DFT results

Calculations on orthorhombic OsB2 with DFT (r2SCAN) yield a lattice constant a of 2.880 Å, a lattice parameter b of 4.692 Å and a length of lattice vector c of 4.082 Å. As measured, OsB2 (Pmmn) has a = 4.685, b = 2.873, c = 4.077 Å (orthorhombic, powder XRD, on the paper's own axes).
Calculations on a monoclinic NbW2Si6(001) slab (space group C2/m, monoclinic) (film thickness 9.0 Å) with DFT (PBE) yield a near-Fermi-level density of states (DOS, window half-width ≈ 0.2 eV) of 0.524 states/eV per atom.